Calculated properties

At the SevenNet-0 (machine-learned potential) level, CuMn2O3 (#139) shows an atomic volume of 10.6 Å3/atom.
At the DFT (PBE) level, MgSc2N2F2 (#216) shows an atomic volume of 13.5 Å3/atom.
According to r2SCAN meta-GGA, bromellite (BeO) (biaxial ε∥ = +1%, (0001) plane) has an atomic volume of 7.1 Å3/atom. As measured, unstrained BeO (P63mc) has a volume of 6.90 Å³/atom (diffraction).
At the DFT (PBEsol) level, ScAlB2N4 (Pm) (-2% uniaxial strain along [001]) shows an atomic volume of 8.4 Å3/atom.
At the SevenNet-0 (machine-learned potential) level, HfCo2PtSi4 (#6) shows an atomic volume of 13.9 Å3/atom.
At the DFT (PBEsol) level, InGaN2 (#115) (+1.5% uniaxial deformation along [001]) shows an atomic volume of 13.4 Å3/atom.
At the DFT-LDA level, NbN (Fm-3m) (remark: doubtful: the cell's symmetry or starting geometry may have kept it from a lower structure) shows an atomic volume of 10.4 Å3/atom. In the lab, NbN (Fm-3m) shows a volume of 10.50 Å³/atom (diffraction).
At the DFT (PBEsol) level, SnGe3O8 (#71) (-0.8% uniaxial deformation along [010]) shows an atomic volume of 10.1 Å3/atom.
According to DFT (PBE), Na3Ta2NbO9 (#164) has an atomic volume of 12.6 Å3/atom.
According to DFT (PBEsol), CuZrH6 (R-3m) has an atomic volume of 6.4 Å3/atom.
According to WC, KNaGa2O4 (#12) has an atomic volume of 11.5 Å3/atom.
According to MACE-MPA-0 (machine-learned potential), V3WSi8 (Immm) has an atomic volume of 13.0 Å3/atom.
According to PET-OMat-S (machine-learned potential), Hg4TeSe3 (#215) (biaxial ε∥ = +3%, (001) plane) has an atomic volume of 32.8 Å3/atom.
According to PET-OMat-S+D3(BJ) (machine-learned potential), CsPt2Te3 (#166) has an atomic volume of 32.1 Å3/atom.
At the PET-MAD-S 1.6 (machine-learned potential) level, 24R-SiC (#160) (+0.75% uniaxial deformation along [0001]) shows an atomic volume of 10.4 Å3/atom. Experimentally, unstrained SiC (24-layer polytype, R3m) has a volume of 10.37 Å³/atom (diffraction).
According to EAM (force field), TaW3Mo3 (#8) has an atomic volume of 16.1 Å3/atom.